First-principles data

With PBEsol, we obtain for rhombohedral SnCdTe<sub>2</sub> (space group R-3m, rhombohedral) (under +2.25% shear between [0001] and [11-20]) a calculated bandgap of 0.00 eV.
With PBE, we obtain for a sheet of W2Se3S (+2% uniaxial strain along a shortest lattice vector) a calculated bandgap of 1.49 eV.
With HSE06@PBE, we obtain for monoclinic Ge<sub>4</sub>S<sub>2</sub>SeTe (space group Pm, monoclinic) (-2% biaxial strain parallel to (001)) (remark: doubtful: the step to a band edge, which was taken from another method's bands, may not hold here) a calculated bandgap of 0.22 eV.
Calculations on trigonal SnSi<sub>5</sub> (space group P3m1, trigonal) with rSCAN yield a calculated bandgap of 0.22 eV.
Calculations on ferroelectric LiTaO3 (space group R3c) with HSEsol yield a calculated bandgap of 5.17 eV. In experiments on it, the band gap is 4.7 eV.
With PBE, we obtain for rhombohedral IrCo<sub>3</sub>Si<sub>4</sub> (space group R3, rhombohedral) (+2% strain along the [0001] axis, no transverse cell relaxation) a calculated bandgap of 0.00 eV.
With PBE, we obtain for hexagonal Sc<sub>5</sub>NiSb<sub>3</sub> (space group P6<sub>3</sub>/mcm, hexagonal) a calculated bandgap of 0.00 eV.
With revPBE, we obtain for orthorhombic Ga<sub>2</sub>AlP<sub>2</sub>Sb (space group Imm2, orthorhombic) (-2.25% biaxial strain parallel to (001)) a calculated bandgap of 0.89 eV.
With GFN1-xTB (tight binding), we obtain for SnSi5C2Ge4 (space group Cm) (+2.4% uniaxial strain along [100], other dimensions held) a calculated bandgap of 0.00 eV.
Calculations on trigonal Ni<sub>2</sub>Al (space group P-3m1, trigonal) (uniaxially strained by +3% along [11-20]) with r2SCAN yield a calculated bandgap of 0.00 eV.
With SCAN, we obtain for monoclinic CrOCl (chromium(III) oxychloride) (space group P2/c, monoclinic) a calculated bandgap of 2.72 eV. As measured, CrOCl (Pmmn) has a band gap of 2.8 eV (bulk).
Calculations on BaSr2Ti3O9 (space group P4/mmm) (-1.6% biaxial strain in the (001) plane) with HSE03 yield a calculated bandgap of 2.92 eV.
Calculations on orthorhombic CuZnAlP<sub>2</sub> (space group Pmmm, orthorhombic) (using the CuZnAlAs<sub>2</sub> cell parameters) with PBE+D3(BJ) yield a calculated bandgap of 0.00 eV.
Calculations on cubic perovskite strontium hafnate with GW (G₀W₀@LDA) yield a calculated bandgap of 5.79 eV. In experiments on it, the band gap is 6.1 eV (cubic perovskite).
Calculations on orthorhombic CoNiSi<sub>2</sub> (space group Pmm2, orthorhombic) (uniaxially strained by -1.5% along [001]) with WC yield a calculated bandgap of 0.00 eV.
Calculations on Rb4Br3Cl (space group Im-3m) with HSE06@PBE yield a calculated bandgap of 5.50 eV.
Calculations on rhombohedral LiBiO<sub>3</sub> (lithium bismuthate) (space group R-3c, rhombohedral) (using the LiNbO<sub>3</sub> cell parameters) with PBE0@PBE yield a calculated bandgap of 3.18 eV. Experiment gives unstrained LiBiO3 (Pccn) an optical gap of 1.63 eV (diffuse reflectance).
With PBE+D3(BJ), we obtain for TlSbO2 (space group P4mm) (-2.25% biaxial strain in the (001) plane) a calculated bandgap of 0.98 eV.
Calculations on Ga3AlAs4 (space group Cm) (+0.5% biaxial strain in the (001) plane) with HSE06@PBE yield a calculated bandgap of 1.43 eV. In experiments on Ga0.75Al0.25As (alloy, F-43m), the band gap is 1.81 eV (film, 300 K, direct, reflectivity).
Calculations on HfZrC2 (space group R-3m) (-1.5% biaxial strain in the (0001) plane, other dimensions held) with PBEsol yield a calculated bandgap of 0.00 eV.
With PBE, we obtain for monoclinic NaOH (space group P21/m) (-1% biaxial strain in the (001) plane) a calculated bandgap of 2.88 eV.
Calculations on Janus SnSSe (space group P3m1) with PBE0@PBE yield a calculated bandgap of 2.10 eV. When SnSSe (alloy, P-3m1) is measured, the band gap is 1.59 eV (nanostructure, diffuse reflectance).
With HSE06, we obtain for trigonal In<sub>4</sub>ScSbAs<sub>5</sub>N (space group P3m1, trigonal) a calculated bandgap of 0.00 eV.
With revTPSS, we obtain for CuAl2-type chromium diantimonide (space group I4/mcm, tetragonal) (alternating spin-up and spin-down (100) planes) a calculated bandgap of 0.00 eV. Experiment gives CrSb2 (marcasite, Pnnm) a band gap of 0.07 eV.